Calculated properties

Measurements on unstrained PbTiO3 (P4mm) find a volume of 12.62 Å³/atom (298 K, diffraction). With DFT-LDA, we obtain for tetragonal lead titanate [P4mm] (+1% biaxial strain in the (110) plane) (remark: doubtful: it relaxed to a cell whose proportions differ from the given one's by over 8%) a volume per atom of 12.3 Å³/atom.
Calculations on MgHg3S3Te [Pmn21] with HSEsol yield an average electron effective mass of 0.11 m0.
With MN12-SX, we obtain for Pb3S2Te [P-3m1] a computed minimum direct band gap of 1.286 eV.
Calculations on stannite Cu2ZnSiTe4 (-1.2% biaxial strain in the (100) plane) with PET-OMat-S+D3(BJ) (machine-learned potential) (remark: without LO-TO splitting) yield a highest-frequency Γ mode without LO–TO splitting of 359 cm⁻¹.
Calculations on ZrSn2O6 [P-31m] with SevenNet-l3i5 (machine-learned potential) yield a formation energy per atom of -2.13 eV/atom.
Calculations on ordered BaI0.5Cl1.5 [Cm] with hybrid DFT (HSE06) yield a computed electronic band gap of 5.29 eV.
Experimentally, Co (P63/mmc) has a saturation moment per atom of 1.7 μB (bulk). With DFT (PBEsol), we obtain for hcp cobalt a magnetic moment of 1.58 Bohr magnetons per atom.
With DFT (r2SCAN), we obtain for BaAl2SiSe6 [P1] (+2.4% biaxial strain in the (010) plane) a computed electronic band gap of 2.99 eV.
Experimentally, Pt (Fm-3m) has a volume of 15.09 Å³/atom (diffraction). With DFT (r2SCAN), we obtain for hexagonal close-packed platinum a volume per atom of 15.5 Å³/atom.
As measured, CrB4 (Immm) has a volume of 7.48 Å³/atom (293 K, diffraction). Calculations on CrB4 (chromium tetraboride) [Immm] with PET-OMAD-S (machine-learned potential) yield a volume per atom of 7.3 Å³/atom.
Calculations on Rh4GaAlSn2 [Pmmm] (on the lattice of Co4GaAlSn2) with DFT (PBEsol) yield a DOS within ~0.2 eV of EF of 0.703 states/eV per atom.
With PET-OMat-S (machine-learned potential), we obtain for Zr3NbGa2C2 [P3m1] an incompressibility of 129 GPa.